Simulation summary

Mg<sub>2</sub>As<sub>2</sub>O<sub>7</sub> (P2<sub>1</sub>/c, No. 14)
functional: hybrid DFT (HSE06)
theoretical E<sub>gap</sub>: 4.95 eV

Mg<sub>6</sub>VO<sub>8</sub> (I4/mmm, No. 139)
functional: r2SCAN+U
volume per atom: 9.9 Å³ per atom

LaHfO<sub>3</sub>F (Pc, No. 7)
functional: DFT (r2SCAN)
net magnetic moment μ: 0.00 Bohr magnetons per atom

Bi<sub>2</sub>Sc<sub>2</sub>HfSnO<sub>12</sub> (Cmm2, No. 35)
functional: hybrid DFT (HSE06)
theoretical E<sub>gap</sub>: 2.79 eV

Hf<sub>3</sub>V<sub>11</sub>C<sub>12</sub> (R-3, No. 148), H interstitial defect (H<sub>i</sub>)
functional: DFT (r2SCAN)
single-atom hydrogen binding energy in the host: 0.28 eV
relaxation volume Ω<sub>rel</sub> of an interstitial hydrogen atom: 0.9 Å^3
change in total magnetic moment of the cell on adding one H atom: 0.00 μ_B

MnTa<sub>3</sub>N<sub>4</sub> (Cmcm, No. 63)
functional: r2SCAN+rVV10
net magnetic moment μ: 0.00 Bohr magnetons per atom

Co10Ni2BP11 (Pm)
functional: DFT (PBEsol)
bulk modulus: 219 GPa

Cs<sub>2</sub>GeTe<sub>2</sub>S (C2/m, No. 12)
functional: DFT (r2SCAN)
net magnetic moment μ: 0.00 Bohr magnetons per atom

GaSn<sub>4</sub>I<sub>6</sub>Br<sub>3</sub>Cl<sub>4</sub> (P-3, No. 147)
functional: HSE06+D3
theoretical E<sub>gap</sub>: 2.55 eV

Na<sub>3</sub>ScF<sub>6</sub> (P2<sub>1</sub>/c, No. 14)
functional: r2SCAN+rVV10
shear modulus of elasticity: 27 GPa
E-modulus: 68 GPa

BaPbScTaO6 (R3m), (11-23) surface
functional: DFT (r2SCAN)
surface energy γ: 1.18 J/m²

CuAu<sub>3</sub>Al<sub>2</sub> (Pmn2<sub>1</sub>, No. 31)
functional: DFT (LDA)
net magnetic moment μ: 0.00 Bohr magnetons per atom

LaAs<sub>3</sub>O<sub>9</sub> (C222<sub>1</sub>, No. 20)
functional: DFT (r2SCAN)
net magnetic moment μ: 0.00 Bohr magnetons per atom

ScAsO3 (R-3)
functional: DFT (r2SCAN)
bulk modulus: 34 GPa

MgAl4SiAs6 (P-421m)
functional: hybrid DFT (HSE06)
theoretical E<sub>g</sub> (direct): 2.02 eV
theoretical band gap with SOC: 1.94 eV

Ac<sub>2</sub>GaN<sub>3</sub> (Cmc2<sub>1</sub>, No. 36)
functional: r2SCAN+rVV10
shear modulus of elasticity: 47 GPa
E-modulus: 123 GPa

Pd<sub>6</sub>B (C2, No. 5)
functional: DFT (r2SCAN)
formation enthalpy: -0.17 eV per atom

1T-TaS<sub>2</sub>
functional: r2SCAN+rVV10
density: 6.97 g/cm3
energy relative to competing phases: 23 meV/atom
cohesion energy: 6.02 eV per atom
density of states at the Fermi energy: 0.49 per eV per atom
measured: density = 7.16 g/cm³ (1s, x-ray); TaS2 (phase not stated): cohesive energy = 5.87 eV per atom

EuCo<sub>5</sub> (Pnma, No. 62)
functional: DFT (r2SCAN)
net magnetic moment μ: 0.27 Bohr magnetons per atom

BiAlTe<sub>2</sub> (P-3m1, No. 164), (10-10) slab
functional: r2SCAN+rVV10
remark: perhaps lowered by a distortion
surface energy γ: 0.22 J/m²

Cd<sub>3</sub>ZnTe<sub>4</sub> (P-43m, No. 215)
functional: G0W0 with spin-orbit coupling
theoretical E<sub>gap</sub>: 1.63 eV

CuPt7Sn8Te8 (P1)
functional: r2SCAN+rVV10
formation enthalpy: -0.48 eV per atom

Tl2Ca2Te3 (R-3m)
functional: DFT (r2SCAN)
net magnetic moment μ: 0.00 Bohr magnetons per atom

Ag<sub>3</sub>In<sub>2</sub>(AsO<sub>4</sub>)<sub>3</sub> (R-3c, No. 167)
functional: hybrid DFT (HSE06)
theoretical E<sub>g</sub> (direct): 3.03 eV
theoretical band gap with SOC: 2.84 eV
density: 5.25 g/cm3
energy relative to competing phases: 41 meV/atom

CsRh<sub>16</sub>Al<sub>12</sub>As<sub>4</sub> (P4/mmm, No. 123)
functional: DFT (r2SCAN)
bulk modulus: 53 GPa

Nb<sub>16</sub>N<sub>17</sub> (I-4m2, No. 119)
functional: DFT (r2SCAN)
net magnetic moment μ: 0.00 Bohr magnetons per atom

Mn<sub>5</sub>Rh<sub>4</sub>Au<sub>4</sub>Sn (P4/nmm, No. 129)
functional: DFT (r2SCAN)
density: 12.12 g/cm3
energy relative to competing phases: 10 meV/atom
cohesion energy: 4.34 eV per atom
density of states at the Fermi energy: 0.28 per eV per atom

Cs2HfI4Br2 (C2/m)
functional: r2SCAN+rVV10
volume per atom: 40.6 Å³ per atom

FeRh<sub>6</sub>B<sub>3</sub> (Cm, No. 8)
functional: DFT (r2SCAN)
maximum local magnetic moment: 3.08 μ_B
μ_0M_s: 0.50 T
spin polarization ratio at the Fermi energy (absolute value): 28 %
ferromagnetic stabilization energy relative to the lowest competing magnetic order: 37 meV per magnetic atom
measured: FeRh6B3 (alloy, P63mc): saturation moment per atom = 0.36 μB (magnetisation measurement)

CdZn(NH<sub>2</sub>)F<sub>3</sub> (Pmn2<sub>1</sub>, No. 31)
functional: hybrid DFT (HSE06)
theoretical E<sub>gap</sub>: 4.44 eV

NaMg<sub>2</sub>GaTe<sub>4</sub> (I-4, No. 82)
functional: r2SCAN+rVV10
volume per atom: 33.6 Å³ per atom

AgBi<sub>2</sub>TaTe<sub>2</sub>O<sub>10</sub> (P-1, No. 2)
functional: hybrid DFT (HSE06)
theoretical E<sub>gap</sub>: 3.07 eV